Calculations on orthorhombic PdSi ((001) biaxial strain, ε_∥ = -3%, ε_⊥ = 0) with HSE06 yield a lowest zone-center optical phonon frequency (negative if imaginary) of 107.0 cm-1. Calculations on InAlP2 in I-42d (-1.5% biaxial strain in the (001) plane) with LAK yield a cell volume per atom of 23.1 Å³/atom. Calculations on zinc-blende GaN in F-43m with PET-MAD-S 1.6 (machine-learned potential) yield a cell volume per atom of 11.4 Å³/atom. Experiment gives GaN (P63mc) a volume of 11.52 Å³/atom (diffraction). With r²SCAN, we obtain for LuBO3 in Pmmn, orthorhombic a cell volume per atom of 11.7 Å³/atom. Experiment gives LuBO3 (R-3c) a volume of 11.31 Å³/atom (diffraction). Calculations on BN in Fmm2, orthorhombic (+1% (010) biaxial strain) with HSE06+BSE yield a binding energy E_bind of the lowest momentum-direct exciton of 0.717 eV, a lowest dipole-allowed exciton energy of 4.994 eV and a refractive index at 589 nm including excitonic effects of 2.217. When unstrained BN (hBN, P63/mmc) is measured, the exciton binding energy is 149 meV (single crystal, optical absorption and cathodoluminescence). When unstrained BN (zincblende, F-43m) is measured, the refractive index is 2.117 (nominally at 540-590 nm). With HSEsol, we obtain for Cs2Bi2O5 in P1, triclinic (uniaxially strained by -2.25% along [100], zero transverse strain) a computed smallest direct gap of 2.881 eV. Calculations on Sn2CN4 in Aea2 (+2.4% uniaxial strain along [001], other dimensions held) with r²SCAN yield a lowest zone-center optical phonon frequency (negative if imaginary) of 36.38 cm-1, a mean high-frequency relative permittivity of 4.060 and a long-wavelength refractive index n_∞ averaged over polarisation directions of 2.015. Calculations on Cd3PFI2 in Pm, monoclinic with r²SCAN (remark: doubtful: this method may have relaxed the cell to another structure than the given one) yield a cell volume per atom of 31.1 Å³/atom. Calculations on CoAsTe in Pmn2_1, orthorhombic with PBEsol (remark: doubtful: two programs disagree under PBEsol) yield a heat of formation of -0.31 eV per atom. With HSE06, we obtain for Ti2TaNi in P4/mmm, tetragonal a C13 of 135.8 GPa, a C33 of 229.0 GPa, a C44 of 95.44 GPa, a Poisson's ratio ν_H in the Hill approximation of 0.311, a longitudinal sound speed in the polycrystalline material of 5.450 km/s and a transverse sound velocity v_t of the polycrystalline aggregate of 2.853 km/s. With PET-MAD-S 1.6 (machine-learned potential), we obtain for Zn6S5Se in Pmm2, orthorhombic an average κ_L at 300 K of 21.33 W/(m K) and an average lattice thermal conductivity of the isotopically pure crystal at 300 K of 22.80 W/(m K). With PBEsol, we obtain for CuAl2BiSe2 in I-4m2, tetragonal a lowest zone-center optical phonon frequency (negative if imaginary) of 39.75 cm-1, an average κ_L at 300 K of 6.363 W/(m K), a 300 K lattice thermal conductivity (LTC) transverse to the c axis of 7.526 W/(m K) and an average lattice thermal conductivity of the isotopically pure crystal at 300 K of 6.405 W/(m K). With SevenNet-0 (machine-learned potential), we obtain for Nb2C in P-3m1 (+0.8% biaxial strain in the (10-10) plane) (remark: without LO-TO splitting) a highest optical phonon frequency at Γ of 529 cm-1. Calculations on RuPSe in P2_1/c, monoclinic with PET-OMat-S (machine-learned potential) yield a cell volume per atom of 16.6 Å³/atom. With HSE06, we obtain for Co4PtNi in P6/mmm, hexagonal (under an applied pressure of 9 GPa) a computed energy gap of 0.00 eV. With PBEsol, we obtain for SrMgAu2Ga2 in P-3m1 a room-temperature resistivity of 15.1 μΩ cm. Calculations on TiCuIn in P6_3mc, hexagonal (constrained to the HfCuIn lattice) with PBEsol yield a lowest zone-center optical phonon frequency (negative if imaginary) of 80.55 cm-1. Calculations on ordered Rb2S0.5Se0.5 in P4/mmm, tetragonal (-1% (001) biaxial strain) with HSE06 yield a computed energy gap of 2.80 eV. With LDA, we obtain for Rb2SF4Br2 in I4/mmm a hole effective mass (harmonic mean over directions) of 0.268 m0. Calculations on TiSe2I2 in C2/m, monoclinic with rVV10 yield a Hill-averaged shear modulus G_H of 11.35 GPa, a Hill Young's modulus E_H of 29.08 GPa and a Poisson's ratio ν_H in the Hill approximation of 0.281. With MACE-MPA-0 (machine-learned potential), we obtain for Ti2VMoN2 in Imm2, orthorhombic a K_0 of 200 GPa. Calculations on HfVSe2Te2 in P2/m, monoclinic (constrained to the HfZrSe2Te2 lattice) with rVV10 yield a magnetic moment per atom of 0.21 Bohr magnetons per atom. Calculations on ScAsO4 in I4_1/a, tetragonal with PBEsol yield a lowest zone-center optical phonon frequency (negative if imaginary) of 168.9 cm-1. Calculations on ZrSnO4 in Cmmm, orthorhombic (SL with (m, n) = (1, 1)) with r²SCAN yield a ρ of 6.056 g/cc, an average nearest-neighbor distance ⟨d_NN⟩ of 2.074 angstrom, a lattice parameter along the a axis of 6.799 angstrom, a b of 6.866 angstrom, a c of 3.218 angstrom and an average nearest-neighbor distance around Sn (CN = 6) of 2.076 angstrom.